First-principles data

rock-salt MnO in Fm-3m / r2SCAN+U / volume 11 Å³/atom [measured: volume 10.97 Å³/atom (diffraction)]
ScAs3Se6 in P21/m / r2SCAN+rVV10 / formation energy -0.6 eV/atom
Tl2Ge2S5 in C2/c, (111)-oriented surface / DFT-r2SCAN / surface energy 0.2 J/m2
YAlAs2 (yttrium aluminum arsenide) in I4/mcm / r2SCAN+rVV10 / volume 21 Å³/atom
Re2TcO6 in P-31m / r2SCAN+U / volume 11 Å³/atom
BaY3InSi2 in Pnma / DFT-r2SCAN (remark: the magnetic order is undecided) / largest atomic moment 0.16 μB / magnetisation 0.06 T / size of the spin polarisation at Fermi level 18 % / lead of parallel spins over the best other order 0.0 meV per magnetic atom
SrCuCrF6 (strontium copper chromium fluoride) in I4/mmm / r2SCAN+U / computed band gap 0.0 eV
CuAl2SbO6 in R3 / r2SCAN+rVV10 / volume 10 Å³/atom
TlCu2Se2 in P-3m1 / r2SCAN+rVV10 / formation energy -0.3 eV/atom [measured: TlCu2Se2 (I4/mmm): formation enthalpy -118.6 kJ/mol (298 K, EMF of cells with a Cu+ solid electrolyte)]
Sn3VO5 (tin vanadium oxide) in Pmmn / r2SCAN+U+rVV10 (remark: the magnetic order is undecided) / magnetic moment 0.0 μB/atom
ordered GaSb0.5As0.5 in I-42d / DD-r2SCANH with spin-orbit coupling / excess of the least direct gap over the band gap by DD-r2SCANH 0.00 eV
ZnSnSb2 (zinc tin antimonide) in Pmma, (101)-oriented surface / r2SCAN+rVV10 / surface energy 0.6 J/m2